RbCeOSe (#25) was studied in PBE+D3(BJ), where its calculated band-gap energy equals 0.00 eV.
InGaBiCl (#186) was studied in HSE06@PBE, where its calculated direct band gap equals 0.188 eV.
Cu2NiSn (F-43m) was studied in DFT-PBE, where its enthalpy of formation equals -0.04 eV atom⁻¹. In experiments on Cu2NiSn (alloy, Fm-3m), the formation enthalpy is -56.39 kJ/mol, or -0.1461 eV/atom (298 K, tin solution drop calorimetry).
Sc4InN5 (#166) (+0.8% (0001) biaxial strain) was studied in DFT-PBE, where its strain perpendicular to the (0001) plane equals -0.370 %.
Within DFT-PBEsol, Ca2MgH4P2O10 (#2) is found to have an enthalpy of formation of -2.37 eV atom⁻¹.
Within DFT-PBE, monoclinic titanium monoxide is found to have a lattice constant a of 9.333 Å, a lattice constant b of 4.168 Å, a lattice constant c of 5.847 Å, a crystal density of 4.885 g/cm3, a mean nearest-neighbour distance of 2.046 Å and an interaxial angle β in the conventional cell of 107.4 degrees. As measured, it has a = 9.342 Å (polycrystal, powder XRD, on the paper's own axes) and a density of 4.93 g/cm³ (α, monoclinic, theoretical density).
Within DFT-PBEsol, a sheet of tin(IV) selenide (SnSe2) is found to have an ionization potential (IP) of 5.98 eV.
GeZnO2 (#156) was studied in DFT-r2SCAN, where its CBM effective mass equals 0.34 m₀.
TiMoCo4 (F-43m) was studied in SevenNet-l3i5 (machine-learned potential) (remark: without LO-TO splitting), where its highest optical phonon frequency at Γ equals 393 1/cm.
Within DFT-PBE, Cs2MnFeS4 (#44) (-2% (001) biaxial strain) (remark: not the ground state) is found to have a largest local magnetic moment (spin contribution) of 2.258 μB, a strain energy of 2.887 meV/atom and a mean biaxial stress (tension positive) of -0.729 GPa.
Within PET-OMat-S (machine-learned potential), MgAl2CGe (P3m1) (-2.4% uniaxial strain along [0001]) is found to have a strain energy of 2.570 meV/atom and a uniaxial normal stress (compression negative) of -2.280 GPa.
NbW4 (#69) (-2% [010] uniaxial strain) was studied in DFT-PBEsol, where its lattice constant a equals 3.184 Å, its lattice constant b equals 4.396 Å, its lattice constant c equals 22.70 Å, its crystal density equals 17.32 g/cm3, its mean nearest-neighbour distance equals 2.714 Å and its minimum first-shell coordination distance d_min of Nb equals 2.714 Å.
Within DFT-PBE, Ce2ZrO6 (#71) (biaxially strained by +1.5% in the (100) plane, cell otherwise fixed) is found to have a strain energy of 6.873 meV/atom and a mean biaxial stress (tension positive) of 6.060 GPa.
Within mBJ, TiGeO4 (P-4m2) (at 8 GPa) is found to have a calculated band-gap energy of 3.81 eV.
Within PET-MAD-S 1.6 (machine-learned potential), zirconium mononitride (ZrN) (#194) (-1% (11-20) biaxial strain) is found to have a strain energy of 4.180 meV/atom and a mean biaxial stress (tension positive) of -5.721 GPa.
TiO2 (P42/nmc) was studied in DFT (LDA), where its CBM effective mass equals 0.63 m₀. In experiments on TiO2 (anatase, I41/amd), the electron mass is 1 m_e (smallest effective mass, slightly oxygen-deficient).
Within RPBE, cubic zinc telluride (under uniaxial strain of +1.6% in the [001] direction, other dimensions fixed) is found to have a strain energy of 1.336 meV/atom and a uniaxial normal stress (compression negative) of 0.901 GPa.
MnHgVO4 (Cmcm) was studied in PBE+U, where its lattice constant a equals 6.040 Å, its lattice constant b equals 9.376 Å and its lattice constant c equals 6.787 Å.
Within PET-OMat-S (machine-learned potential), Mg6Zn2GaN (#123) is found to have a bulk modulus B of 41 GPa.
Fe (Im-3m) was studied in DFT-PBE, where its DOS within ~0.2 eV of E_F equals 0.949 states/eV per atom, its average Fermi velocity equals 4.727 10⁵ m/s, its spin polarization P close to the Fermi level equals 33.22 % and its largest local magnetic moment (spin contribution) equals 1.996 μB. In the lab, it shows an ordered moment of 2.175 μB (α, for Fe, 300 K, spin moment).
NbW2MoTe8 (P-6m2) was studied in DFT-r2SCAN, where its DOS within ~0.4 eV of E_F equals 0.261 states/eV per atom.
Within PET-MAD-S 1.6 (machine-learned potential), In2B3N5 (#5) is found to have an enthalpy of formation of -0.50 eV atom⁻¹.
Within PET-MAD-S 1.6 (machine-learned potential), AsAl3B2N6 (#156) (remark: without LO-TO splitting) is found to have a highest optical phonon frequency at Γ of 1064 1/cm.
CuMnSeTe (R3m) was studied in DFT-PBE (remark: not the ground state; doubtful: it includes the strain energy of another functional's geometry), where its enthalpy of formation equals -0.10 eV atom⁻¹.
Within rSCAN, Sc2AuAlGe2 (#25) is found to have a calculated band-gap energy of 0.00 eV.
Within DFT-PBEsol, PZT 50/50 (Pb2ZrTiO6) (#107) (-2.4% (001) biaxial strain) is found to have a strain perpendicular to the (001) plane of 5.213 %.
bismuth(III) oxide (Bi2O3) (#164) was studied in DFT-r2SCAN (remark: doubtful), where its total energy with respect to the P21/c structure equals 95.20 meV/atom.
Within DFT-PBEsol, CoGe2 (Cmce) is found to have a lattice constant a of 10.78 Å, a lattice constant b of 5.596 Å, a lattice constant c of 5.598 Å, a crystal density of 8.032 g/cm3, a mean nearest-neighbour distance of 2.444 Å and a minimum first-shell coordination distance d_min of Ge of 2.440 Å. As measured, CoGe2 (face-centered orthorhombic) has a density of 7.5 g/cm³.
Within MACE-MPA-0 (machine-learned potential), VMoN2 (#156) (biaxially strained by -1.5% in the (0001) plane, cell otherwise fixed) is found to have a strain energy of 10.98 meV/atom and a mean biaxial stress (tension positive) of -12.92 GPa.
AuCrC2O6 (#148) was studied in MACE-MPA-0 (machine-learned potential) (remark: doubtful: it relaxed to a cell whose proportions differ from the given one's by over 8%), where its elastic tensor component C11 equals 168.4 GPa, its elastic tensor component C12 equals 69.79 GPa, its elastic tensor component C13 equals 71.90 GPa, its elastic tensor component C33 equals 99.02 GPa and its elastic tensor component C44 equals -5.73 GPa.
Within vdW-DF, Fe6CoNi (#38) (+0.5% (001) biaxial strain) is found to have a total magnetic moment per atom of 2.17 μ_B/atom.
Within DFT-PBEsol, TiTaW2Mo4 (#166) (-1% (0001) biaxial strain) is found to have a strain perpendicular to the (0001) plane of 1.164 %.